{"formula": "Rb5SeCl3", "sg": "#189", "xc": "DFT-LDA", "volume [Å³/atom]": 46.4}
{"formula": "anti-NiAs-type niobium mononitride", "case": "uniaxially strained by -1% along [0001]", "xc": "DFT (PBE)", "volume [Å³/atom]": 10.7, "measured": "unstrained NbN (P63/mmc): volume 10.55 Å³/atom (diffraction)"}
{"formula": "La2FeAlO6", "sg": "#148", "case": "under biaxial strain of -1.5% in the (0001) plane", "xc": "DFT (PBE)", "remark": "not the ground state", "volume [Å³/atom]": 11.6}
{"formula": "ordered Cd0.25Mg0.5Zn0.25S0.75Se0.25", "sg": "#8", "xc": "SevenNet-0+D3(BJ) (machine-learned potential)", "volume [Å³/atom]": 23.1}
{"formula": "PbSnSSe", "sg": "#25", "case": "under biaxial strain of -0.75% in the (001) plane", "xc": "DFT-LDA", "volume [Å³/atom]": 25.2}
{"formula": "Ta3Ni4", "sg": "R-3", "xc": "r2SCAN meta-GGA", "volume [Å³/atom]": 13.7}
{"formula": "TiTaCSi", "sg": "R3m", "xc": "MACE-MPA-0 (machine-learned potential)", "volume [Å³/atom]": 13.5}
{"formula": "ordered Ga0.5Al0.5As0.5Sb0.5", "sg": "#160", "case": "uniaxially strained by +1% along [0001]", "xc": "DFT (PBE)", "volume [Å³/atom]": 26.9}
{"formula": "HfVSe4", "sg": "#7", "case": "under biaxial strain of +0.75% in the (001) plane", "xc": "DFT (PBEsol)", "volume [Å³/atom]": 21.6}
{"formula": "ZrNb2N3", "sg": "Immm", "xc": "PET-MAD-S 1.6 (machine-learned potential)", "volume [Å³/atom]": 11.3}
{"formula": "CaZn2Ge2", "sg": "#129", "xc": "DFT (PBE)", "volume [Å³/atom]": 20.1, "measured": "CaZn2Ge2 (I4/mmm): volume 19.23 Å³/atom (diffraction)"}
{"formula": "ordered Ga0.875Al0.125P", "sg": "#156", "case": "under biaxial strain of -1% in the (0001) plane", "xc": "PET-MAD-S 1.6+D3(BJ) (machine-learned potential)", "volume [Å³/atom]": 19.7}
{"formula": "HfZrNbN3", "sg": "#164", "case": "under biaxial strain of +1.5% in the (0001) plane", "xc": "DFT (PBEsol)", "volume [Å³/atom]": 11.4}
{"formula": "Co4GeSi3", "sg": "R3", "xc": "DFT (PBEsol)", "volume [Å³/atom]": 10.9}
{"formula": "MnGeN2 (manganese germanium nitride)", "sg": "#156", "case": "under biaxial strain of +1% in the (0001) plane", "xc": "DFT (PBE)", "remark": "not the ground state", "volume [Å³/atom]": 11.5}
{"formula": "Sr2ZrSnO6", "sg": "P4/mmm", "xc": "rigid-ion Morse (force field)", "volume [Å³/atom]": 13.9}
{"formula": "TiRuTe", "sg": "#216", "case": "under biaxial strain of +1.5% in the (111) plane", "xc": "DFT (PBEsol)", "volume [Å³/atom]": 19.0}
{"formula": "ZnGeSn2N4", "sg": "#82", "case": "under biaxial strain of -1.6% in the (001) plane", "xc": "DFT (PBEsol)", "volume [Å³/atom]": 13.9}
{"formula": "Ga8P3As5", "sg": "P2", "xc": "GFN1-xTB (tight binding)", "volume [Å³/atom]": 23.4}
{"formula": "InGaAlAs3", "sg": "#8", "xc": "DFT (PBE)", "volume [Å³/atom]": 25.5}
{"formula": "Ni2Al", "sg": "P-3m1", "case": "+4.5% uniaxial strain along [11-20]", "xc": "r2SCAN+rVV10", "volume [Å³/atom]": 11.3}
{"formula": "Na4CuPdF8", "sg": "P-1", "case": "+2.4% biaxial strain in the (001) plane", "xc": "MACE-MPA-0+D3(BJ) (machine-learned potential)", "volume [Å³/atom]": 13.3}
{"formula": "HfPtS4", "sg": "#10", "case": "uniaxially strained by +0.8% along [001]", "xc": "MACE-MPA-0+D3(BJ) (machine-learned potential)", "volume [Å³/atom]": 20.0}
{"formula": "V2TaMoS8", "sg": "#187", "case": "under biaxial strain of +2.25% in the (0001) plane", "xc": "PBE+D3(BJ)", "volume [Å³/atom]": 18.0}